cubic CoZrF6: calculated and measured properties

Volume. Calculations give 16.18 Å³/atom with r2SCAN+rVV10, 15.5 Å³/atom with LDA, 16.86 Å³/atom with PET-OMat-S (machine-learned potential), 17.09 Å³/atom with MACE-MPA-0 (machine-learned potential), 16.41 Å³/atom with r2SCAN, 16.15 Å³/atom with PBEsol and 16.8 Å³/atom with PBE. In the lab it is 15.93 Å³/atom (diffraction).

Lattice constant a. Calculations give 8.131 Å with PBE and 8.05 Å with r2SCAN. Measurements give 8.021 Å (ordered ReO3 type, cubic, 298 K) and 7.989 Å (diffraction).